Computed values

1. FeCaSrBaSe$_{6}$ [#131]: DFT-PBEsol crystallographic density D$_{x}$ 5.135 g/cc, nearest-neighbor distance averaged over all atoms 2.620 angstrom, unit-cell parameter a 7.151 angstrom, lattice parameter c 10.05 angstrom, mean first-shell distance at the Se site 2.342 angstrom
2. RuCaO$_{4}$ [#88]: SevenNet-0 (machine-learned potential) (remark: not the ground state) lowest Γ-point phonon frequency excluding acoustic modes (imaginary reported as negative) 111.3 cm^-1
3. V$_{2}$TaC$_{2}$ [#166]: PET-MAD-S 1.6 (machine-learned potential) shear modulus (VRH average) 165.8 GPa, E$_{VRH}$ 401.6 GPa, c$_{11}$ 501.2 GPa, c$_{12}$ 97.41 GPa, c$_{13}$ 111.8 GPa, c$_{33}$ 444.2 GPa
4. ordered Hg$_{0.6}$Zn$_{0.4}$Se$_{0.2}$Te$_{0.1}$S$_{0.7}$ [#6]: Stillinger-Weber (force field) volume per atom 24.1 Å3/atom
5. ordered AmOBr$_{0.5}$Cl$_{0.5}$ [#99], (100) biaxial strain, ε = +1%: hybrid DFT (HSE06) magnetic moment per atom 2.00 μ_B/atom
6. HfPbRb$_{2}$Se$_{4}$ [#2], ordered variant in P$\bar{1}$: PET-MAD-S 1.6 (machine-learned potential) shear modulus (VRH average) 21.47 GPa, E$_{VRH}$ 54.01 GPa, max. Γ phonon freq. (computed cell) 198.8 cm^-1, ΔE vs. P2/m order -26.99 meV/atom, Hill-averaged Poisson ratio 0.258, longitudinal sound speed in the polycrystalline material 3.317 km s⁻¹
7. In$_{6}$BiNi$_{2}$Pd [#6]: DFT (LDA) average DOS within approximately ±0.2 eV of the Fermi level 0.433 states/eV per atom
8. KCl$_{3}$ [#166]: RPA@r²SCAN (remark: doubtful: it includes the strain energy of another functional's geometry) heat of formation -1.07 eV per atom
9. ordered Cd$_{0.5}$Zn$_{0.5}$Se$_{0.75}$Te$_{0.25}$ [#5], (001) biaxial strain, ε = -1%: hybrid DFT (HSE06) unit-cell parameter a 13.21 angstrom, b lattice parameter 5.984 angstrom, lattice parameter c 6.108 angstrom, crystallographic density D$_{x}$ 5.527 g/cc, nearest-neighbor distance averaged over all atoms 2.536 angstrom, minimum first-shell distance around Zn 2.466 angstrom
10. Na$_{2}$RbP [#59]: DFT-PBEsol compression modulus 17 GPa
11. full-Heusler Co$_{2}$MnGe, (111) biaxial strain, ε = +1%: DFT (r2SCAN) average DOS within approximately ±0.2 eV of the Fermi level 0.333 states/eV per atom, avg. Fermi velocity v$_{F}$ 5.263 10⁵ m/s, electron spin polarization in an energy window around E$_{F}$ 73.23 %, largest single-site spin moment (m$_{max}$) 3.278 μ_B, ΔE vs. the undeformed cell 3.015 meV/atom, average in-plane normal stress (+ tensile, − compressive) 4.287 GPa [lab value: unstrained Co2MnGe (L21, Fm-3m): ordered moment = 3.6 μB (for Mn)]
12. PtTi$_{2}$ZrSi$_{4}$ [#6]: DFT (r2SCAN) average DOS within approximately ±0.2 eV of the Fermi level 0.457 states/eV per atom
13. SiCl$_{4}$ [#217]: DD-r²SCANH theoretical band gap E$_{g}$ 10.16 eV
14. C$_{3}$H$_{6}$MoN$_{2}$O$_{6}$ [#11], under 1.5 GPa: DD-RSH-CAM theoretical minimum direct band gap 5.748 eV
15. Cd$_{2}$Ni$_{3}$Pt$_{3}$ [#47], spin polarization neglected: DFT-PBEsol volume per atom 14.2 Å3/atom
16. TiNiCa$_{3}$O$_{6}$ [#167]: DFT-PBEsol theoretical band gap E$_{g}$ 0.95 eV
17. ScHSSe [#36]: DFT (LDA) electron band mass 1.16 mₑ
18. Rb$_{3}$SbF$_{6}$ [#146], (0001) biaxial strain, ε = +2%: DFT-PBEsol volume per atom 21.1 Å3/atom
19. SnZnRh$_{4}$Sc$_{2}$ [#166]: DFT-PBEsol volume per atom 15.3 Å3/atom
20. L12 Ni$_{3}$Ge: DFT-PBEsol average DOS within approximately ±0.2 eV of the Fermi level 0.592 states/eV per atom, avg. Fermi velocity v$_{F}$ 1.441 10⁵ m/s, shear modulus (VRH average) 98.54 GPa, E$_{VRH}$ 256.8 GPa, c$_{11}$ 313.8 GPa, c$_{12}$ 169.2 GPa [lab value: C11 = 263 GPa (single crystal), C12 = 143 GPa (single crystal)]
21. Ga$_{6}$Mn$_{5}$ [#71]: DFT-PBEsol magnetic moment per atom 1.06 μ_B/atom
22. CdRuBa$_{2}$O$_{6}$ [#225]: BEEF-vdW volume per atom 15.0 Å3/atom
23. ordered Sn$_{0.25}$Ge$_{0.375}$Si$_{0.375}$ [#38]: revTPSS heat of formation 0.11 eV per atom
24. SnCs$_{2}$Cl$_{5}$Br [#107], constrained to the Cs$_{2}$GeCl$_{5}$Br lattice: DD-RSH-CAM theoretical band gap E$_{g}$ 5.11 eV
25. Co$_{2}$LaGeSb [#129], constrained to the LaAg$_{2}$GeSb lattice: DFT-PBEsol average DOS within approximately ±0.2 eV of the Fermi level 1.069 states/eV per atom, electron spin polarization in an energy window around E$_{F}$ 5.68 %, largest single-site spin moment (m$_{max}$) 0.888 μ_B
26. In$_{2}$Ca$_{2}$SrAs$_{4}$ [#2], ordered variant in P$\bar{1}$: B3PW91 (remark: doubtful: it includes the strain energy of another functional's geometry) ΔE vs. C2/m order 18.23 meV/atom
27. HfSi$_{3}$C$_{2}$Ge$_{2}$ [#115]: SevenNet-l3i5 (machine-learned potential) lowest Γ-point phonon frequency excluding acoustic modes (imaginary reported as negative) 30.84 cm^-1
28. Ca$_{2}$SiO$_{4}$ [#11]: MACE-MPA-0+D3(BJ) (machine-learned potential) shear modulus (VRH average) 31.75 GPa, E$_{VRH}$ 83.76 GPa, Hill-averaged Poisson ratio 0.319, longitudinal sound speed in the polycrystalline material 6.186 km s⁻¹, S-wave velocity of the polycrystalline material 3.189 km s⁻¹, elastic-constant Debye temperature T$_{D}$ 451.1 K [lab value: Ca2SiO4 (phase not stated): Young's modulus = 140 GPa]
29. In$_{3}$Se$_{2}$S$_{2}$ [#12]: DFT (r2SCAN) mean first-shell distance at the In site 2.931 angstrom
30. SnCs$_{2}$Cl$_{2}$At$_{2}$ [#139], under 0.5 GPa: HSE12 theoretical band gap E$_{g}$ 2.23 eV
31. VTi$_{3}$O$_{8}$ [#71], (100) biaxial strain, ε = -1.5%: hybrid DFT (HSE06) magnetic moment per atom 0.08 μ_B/atom
32. CoNi12Ga3 [P4/mmm]: DFT-PBEsol magnetic moment per atom 0.37 μ_B/atom